First-principles data

When orthorhombic Li2S3 in Cmc21 is calculated with DFT (PBE), the E_f is -0.71 eV per atom. In the lab, SrTiO3 (I4/mcm) shows a band gap of 3.26 eV (perovskite, single crystal, 3 K, optical absorption). When tetragonal SrTiO3 in I4/mcm is calculated with DFT (PBE), the theoretical min. direct gap is 1.881 eV. We ran rVV10 on Sn2PtS3Se3 in Cm (+1.6% biaxial strain in the (001) plane) and found that its theoretical E_gap is 0.28 eV. When calcite-type MnCO3 is calculated with DFT (PBEsol), the conduction-band effective mass is 1.40 m_e. We ran r2SCAN meta-GGA on Li6CSe in P-6m2 and found that its mean density of states in a window of roughly ±0.2 eV centred on E_F is 0.081 states/eV per atom. When trigonal In3GaTeSe3 in P3m1 is calculated with PET-OMat-S+D3(BJ) (machine-learned potential), the Voigt–Reuss–Hill shear modulus is 14.06 GPa, the VRH-averaged elastic modulus E is 36.06 GPa, the single-crystal elastic constant C11 is 61.75 GPa, the single-crystal elastic constant C12 is 21.84 GPa, the single-crystal elastic constant C13 is 12.93 GPa and the single-crystal elastic constant C33 is 39.08 GPa. When RbN2 in I4/mmm is calculated with DFT (PBEsol), the single-crystal elastic constant C44 is 4.69 GPa. When monoclinic Sn2ZrSiGe4 in Pm is calculated with HSE06 hybrid DFT, the theoretical E_gap is 0.39 eV. We ran DFT (PBE) on orthorhombic TiWAl2Ni2 in Imm2 and found that its E_f is -0.38 eV per atom. Experiment gives MgSiN2 (Pna21) a Poisson's ratio of 0.246 (powder), a longitudinal speed of sound of 10.33 km/s (polycrystal), a transverse speed of sound of 5.99 km/s (polycrystal) and a Debye temperature of 900 K (polycrystal, from elastic constants). When trigonal MgSiN2 in P3m1 is calculated with DFT-LDA, the single-crystal elastic constant C33 is 334.6 GPa, the single-crystal elastic constant C44 is 57.64 GPa, the Poisson's ratio (Voigt–Reuss–Hill average) is 0.277, the v_L (polycrystal) is 9.354 km/s, the transverse wave speed c_T in a polycrystalline solid is 5.191 km/s and the θ_D from elastic constants is 781.6 K. We ran PBE+U on tetragonal Na2CuNiF6 in P4mm and found that its E_f is -2.41 eV per atom. When TaNbO5 in Pmc21 is calculated with r2SCAN meta-GGA, the theoretical min. direct gap is 3.178 eV. When orthorhombic LiFeH4 in Cmmm is calculated with DFT (PBE), the net magnetization is 0.28 μB per atom. We ran r2SCAN meta-GGA on trigonal ScInN2 in P3m1 and found that its average volume per atom is 15.0 Å^3/atom. We ran MACE-MPA-0 (machine-learned potential) on tetragonal Ba3ZrNb2O9 in P4/mmm and found that its Voigt–Reuss–Hill shear modulus is 75.64 GPa, its VRH-averaged elastic modulus E is 195.0 GPa, its single-crystal elastic constant C11 is 287.8 GPa, its single-crystal elastic constant C12 is 88.48 GPa, its single-crystal elastic constant C13 is 87.98 GPa and its single-crystal elastic constant C33 is 282.4 GPa. When orthorhombic Ta2NbSi6 in C222 (under biaxial strain of +3% in the (001) plane) is calculated with DFT-LDA, the theoretical E_gap is 0.00 eV. When tetragonal AlTaS4 in I41md is calculated with DFT-LDA, the theoretical E_gap is 0.00 eV. Experiment gives InP (P63mc) a band gap of 1.42 eV (nanostructure, 300 K, photoluminescence). When wurtzite InP in P63mc (+1.5% uniaxial strain along [0001]) is calculated with PBE0, the theoretical min. direct gap is 1.830 eV. We ran PBE+U on orthorhombic NaYV2O6 in Pmn21 and found that its E_f is -2.82 eV per atom. We ran rSCAN on tetragonal Pb2ZrTiO6 in P4/mmm (remark: doubtful: it includes the strain energy of another functional's geometry) and found that its E_f is -2.63 eV per atom. Experimentally, ZnSe (P63mc) has a band gap of 2.83 eV (wurtzite, 300 K, direct). We ran HSE06@PBE on wurtzite ZnSe and found that its theoretical min. direct gap is 2.451 eV. We ran DFT (PBE) on tetragonal PbZrO2Se in P4/mmm (pressure: 5 GPa) and found that its a-axis lattice constant is 4.128 Å, its c-axis lattice parameter is 5.373 Å, its ρ_calc is 7.424 g/cm3, its ⟨d_NN⟩ is 2.359 Å, its shortest O–neighbor distance in the first coordination shell is 2.064 Å and its longest O–X distance (X = first-shell neighbor) is 2.065 Å. When trigonal InGaPAs in P3m1 is calculated with HSE06 hybrid DFT, the theoretical E_gap is 0.67 eV. When CaCdZn2O4 in Amm2 is calculated with PBEsol+SOC, the theoretical min. direct gap is 0.783 eV. We ran LAK on trigonal Al2Pb in P-3m1 and found that its average volume per atom is 23.1 Å^3/atom. We ran HSE06@PBE on a 2D slab of BiSbS3 and found that its theoretical min. direct gap is 2.047 eV. When SnPtS4 in P3m1 (-0.8% biaxial strain in the (0001) plane) is calculated with DFT-LDA, the strain energy is 1.586 meV per atom and the average in-plane stress (σ_xx + σ_yy)/2 (tensile > 0) is -1.563 GPa. We ran PBE+D3(BJ) on orthorhombic ScAl2B3N6 in Amm2 (at the lattice parameters of GaAl2B3N6) (remark: doubtful) and found that its hole conductivity effective mass (directional harmonic mean) is 1.637 m_e. We ran MS2 on monoclinic MoIrGe2 in P21 (under biaxial strain of -2.4% in the (001) plane) and found that its theoretical E_gap is 0.00 eV. We ran DFT (PBE) on trigonal GaAlN2 in P3m1 (P3m1-type order, 38% pairs of dissimilar atoms) and found that its E_f is -0.93 eV per atom. We ran GFN1-xTB (tight binding) on trigonal SnSi5C6 in P3m1 (under biaxial strain of -2.4% in the (0001) plane) and found that its theoretical E_gap is 1.59 eV. When rhombohedral GeSi3 in R3m (under biaxial strain of -2.4% in the (0001) plane) is calculated with MACE-MPA-0 (machine-learned potential), the lowest zone-center optical phonon frequency (negative if imaginary) is 101.1 cm-1.